{"formula": "ordered AgSbSe₀.₅S₂.₅", "sg": "Cm, #8", "xc": "HSE", "calculated band gap [eV]": 0.00}
{"formula": "Ti₂PtSi₂", "sg": "P4/mbm, #127", "case": "neutral Ti_Pt center, 30 atoms per supercell, pure elements as reference", "xc": "PET-MAD-S 1.6 (machine-learned potential)", "energy of formation [eV]": 1.36}
{"formula": "Mn₆B₂Si", "sg": "Immm, #71", "xc": "SOGGA", "density of states within about 0.4 eV of the Fermi energy [states/eV per atom]": 1.106}
{"formula": "Sr3Fe3Si2NbO14", "sg": "P321", "case": "Sb substituting for Si, 1 in 6", "xc": "HSE", "remark": "not the ground state", "calculated width of the largest electronic gap close to EF [eV]": 2.911, "calculated energy gap between occupied and unoccupied states [eV]": 0.157, "total spin magnetic moment of the cell [μ_B]": 44, "largest atomic spin magnetic moment [μ_B]": 4.014}
{"formula": "Cs₂CuAuCl₂Br₄", "sg": "I4/mmm, #139", "case": "neutral V_Br center, 30 atoms per supercell, pure elements as reference", "xc": "r²SCAN", "energy of formation [eV]": 1.27}
{"formula": "Ga4AlAs5", "sg": "Cm", "case": "(010) surface, 8.1 Å film", "xc": "HSE06@PBE", "calculated Eg^dir [eV]": 1.974, "measured": "Al0.2Ga0.8As (alloy, F-43m): band gap = 1.7 eV (film, host layers of quantum well solar cell)"}
{"formula": "In2Ga2S3Se3", "sg": "C2", "case": "(100) surface, 4.8 Å film", "xc": "mBEEF", "calculated band gap [eV]": 1.10}
{"formula": "Sc₄Ru₂ZnGa (112̄0)", "sg": "R3̄m, #166", "case": "film thickness 6.9 Å", "xc": "GGA-PBEsol", "density of states within about 0.2 eV of the Fermi energy [states/eV per atom]": 0.761}
{"formula": "Y₂Sc₆O", "sg": "Fm3̄m, #225", "xc": "GGA-PBEsol", "density of states within about 0.4 eV of the Fermi energy [states/eV per atom]": 1.405}
{"formula": "VMo (110)", "sg": "Pm3̄m, #221", "case": "film thickness 10.7 Å", "xc": "HISS+SOC", "WF [eV]": 4.73}
{"formula": "BaCoS₂O₈", "sg": "R3̄, #148", "case": "neutral V_Co center, 48-site supercell", "xc": "r2SCAN+rVV10", "total spin magnetic moment of the cell [μ_B]": 11, "largest atomic spin magnetic moment [μ_B]": 2.974}
{"formula": "Fe2BiSbO8", "sg": "Immm", "xc": "PBEsol+DMFT", "remark": "not the ground state", "highest long-lived on-site d-electron moment in the paramagnetic (PM) phase [μ_B]": 4.695, "largest instantaneous d-electron local moment [μ_B]": 4.725}
{"formula": "Y₂FeGa₆ (111)", "sg": "Fm3̄m, #225", "case": "film thickness 19.8 Å", "xc": "r²SCAN", "density of states within about 0.2 eV of the Fermi energy [states/eV per atom]": 0.320, "spin polarization near the Fermi level [%]": -14.24, "largest atomic spin magnetic moment [μ_B]": 2.645}
{"formula": "Ti₃In₃Al₂ (101̄0)", "sg": "P6̄2m, #189", "case": "film thickness 6.4 Å", "xc": "HSE", "calculated band gap [eV]": 0.00}
{"formula": "MgHg2Zn2Te5", "sg": "Imm2", "xc": "HSE", "volume per atom [Å³ per atom]": 32.4}
{"formula": "La₈Ge₃AsTe₄", "sg": "R3̄m, #166", "xc": "r²SCAN", "density of states within about 0.4 eV of the Fermi energy [states/eV per atom]": 0.241}
{"formula": "clinoenstatite-type magnesium metagermanate", "case": "Ag_Mg center (site 1 of 2), 1 out of 8", "xc": "LDA", "total spin magnetic moment of the cell [μ_B]": 1, "largest atomic spin magnetic moment [μ_B]": 0.445}
{"formula": "Hf₂TiNbN₄", "sg": "I4̄m2, #119", "xc": "r²SCAN", "calculated band gap [eV]": 0.00}
{"formula": "Ni₄Ag₃In₃", "sg": "P3̄m1, #164", "xc": "HSE", "density of states within about 0.4 eV of the Fermi energy [states/eV per atom]": 0.386}
{"formula": "ordered Sn₀.₈Ge₀.₂S₀.₈Se₀.₂", "sg": "Cm, #8", "case": "Sb_Sn center (site 1 of 4), 1 out of 12", "xc": "PET-OMat-S (machine-learned potential)", "remark": "doubtful", "substitutional energy [eV]": 0.87}
{"formula": "ordered UMo₀.₅W₀.₅N₄", "sg": "I4/mmm, #139", "xc": "OFR2", "remark": "doubtful: the cell and its end members may not have kept one structure", "formation energy referenced to the P4/mmm phases of UWN₄ and UMoN₄ [meV atom⁻¹]": -0.943}
{"formula": "La₃PdPtGe₄", "sg": "Cm, #8", "xc": "PET-MAD-S 1.6 (machine-learned potential)", "volume per atom [Å³ per atom]": 23.0}
{"formula": "SrNi₂Sb₂", "sg": "P4/nmm, #129", "xc": "MS0", "density of states within about 0.4 eV of the Fermi energy [states/eV per atom]": 0.559}
{"formula": "USbTe", "sg": "P4/nmm, #129", "xc": "PBEsol+SOC", "calculated band gap [eV]": 0.00, "measured": "band gap = 0 eV (a metal, no gap)"}